First-principles data

1. CoSb6S2 in P-62m: PET-OMat-S (machine-learned potential) formation energy 0.2 eV/atom
2. BC<sub>2</sub>N in P222<sub>1</sub>, under 4 GPa: DFT-PBE average volume per atom 6 A^3/atom
3. Cu-Co-Ni-Sn compound Cu<sub>4</sub>CoNiSn<sub>2</sub> in Amm2: SevenNet-l3i5 (machine-learned potential) average volume per atom 14 A^3/atom
4. BaHfO<sub>6</sub>SrTi in Pmmm, under uniaxial strain of -1.5% in the [001] direction: MACE-MPA-0 (machine-learned potential) E(ε) − E(0) 2.498 meV/atom, uniaxial stress (tension positive) -3.954 GPa
5. WCr3N4 in P-6m2, -0.8% biaxial strain in the (11-20) plane: SevenNet-0 (machine-learned potential) E(ε) − E(0) 1.667 meV/atom, average in-plane stress (σ<sub>xx</sub> + σ<sub>yy</sub>)/2 (tensile > 0) -3.667 GPa
6. O3-NaO<sub>2</sub>Rh, (0001) in-plane biaxial strain of -3%: MACE-MPA-0+D3(BJ) (machine-learned potential) average volume per atom 11 A^3/atom; vs lab value: unstrained NaO2Rh (R-3m): volume 10.75 Å³/atom (diffraction)
7. Ba2LaRuO6 in P-1, under 5 GPa pressure: RPBE net magnetic moment μ 0.3 Bohr magnetons per atom
8. ScGaAs2O8 in P-4: MACE-MPA-0 (machine-learned potential) elastic tensor component C<sub>44</sub> 10.08 GPa
9. CdGeO3 in R-3c, +2% biaxial strain in the (0001) plane, other dimensions held: WC average electron effective mass 0.15 m_e
10. chalcopyrite zinc tin arsenide: DFT-PBE calculated density 5.285 g/cc, average distance from each atom to its closest neighbor 2.535 angstrom, lattice constant a 5.934 angstrom, c lattice constant 11.92 angstrom, d<sub>min</sub>(Sn–any atom) 2.656 angstrom; vs lab value: density 5.53 g/cm³ (chalcopyrite, pycnometric), a = 5.851, c = 11.704 Å (chalcopyrite, 298 K)
11. ordered GaAs<sub>0.75</sub>Sb<sub>0.25</sub> in Amm2: PET-MAD-S 1.6+D3(BJ) (machine-learned potential) Voigt–Reuss–Hill shear modulus 37.90 GPa, Young's modulus (Voigt–Reuss–Hill average) 94.35 GPa, VRH Poisson's ratio 0.245, Vickers hardness predicted by an empirical model 5.723 GPa, speed of sound (longitudinal, polycrystalline) 4.545 km/s, transverse elastic wave velocity in the polycrystal 2.642 km/s
12. 3C-silicon carbide in F-43m: r2SCAN+D3(BJ) E − E(R3m) -0.06 meV/atom
13. Cu-Ni-Ag-Al compound CuNi<sub>2</sub>AgAl<sub>4</sub> in P4/mmm: PET-OMat-S (machine-learned potential) average volume per atom 13 A^3/atom
14. Br<sub>3</sub>Li<sub>6</sub>N in I4/m: DFT-PBEsol calculated band gap 2.1 eV
15. ZnCdTe2 in R3m: MACE-MPA-0 (machine-learned potential) average volume per atom 33 A^3/atom
16. Fe3Pt2Co3 in P-4m2: DFT-PBE calculated band gap 0.0 eV
17. zinc blende Si<sub>0.5</sub>Ge<sub>0.5</sub>: PW91 formation energy 0.0 eV/atom
18. strontium zirconium ruthenium oxide Sr<sub>2</sub>ZrRuO<sub>6</sub> in I4/m, under uniaxial strain of +1.5% in the [100] direction: DFT-PBEsol average DOS within approximately ±0.2 eV of the Fermi level 0.273 states/eV per atom, degree of spin polarisation around E<sub>F</sub> -94.98 %, largest atomic spin magnetic moment 1.395 μ_B
19. tantalum vanadium carbide Ta<sub>3</sub>VC<sub>4</sub> in Pm-3m: SevenNet-0 (machine-learned potential) speed of sound (longitudinal, polycrystalline) 6.372 km/s, transverse elastic wave velocity in the polycrystal 3.158 km/s, Debye characteristic temperature from elastic data 476.8 K
20. magnesium gallium aluminum oxide Mg<sub>2</sub>GaAl<sub>3</sub>O<sub>8</sub> in C2/m, (100) in-plane biaxial strain of -1.6%: DFT-PBE E(ε) − E(0) 5.120 meV/atom, average in-plane stress (σ<sub>xx</sub> + σ<sub>yy</sub>)/2 (tensile > 0) -5.150 GPa
21. CuPt-ordered GaP<sub>0.5</sub>As<sub>0.5</sub>: DFT-PBEsol calculated density 4.772 g/cc, average distance from each atom to its closest neighbor 2.379 angstrom, lattice constant a 3.922 angstrom, c lattice constant 19.23 angstrom, average of the 4 shortest interatomic distances from the Ga site 2.403 angstrom
22. BaSnO2 in P4mm, on the lattice of PbSnO2: rev-vdW-DF2 (remark: without LO-TO splitting) highest-frequency Γ mode without LO–TO splitting 451 cm^-1
23. sodium chromium arsenide Na<sub>6</sub>CrAs<sub>4</sub> in P6<sub>3</sub>mc: DFT-PBE largest atomic spin magnetic moment 0.000 μ_B
24. ordered In<sub>0.75</sub>Ga<sub>0.25</sub>P in P-43m, under uniaxial strain of -1.2% in the [110] direction: PBE+D3(BJ) average volume per atom 24 A^3/atom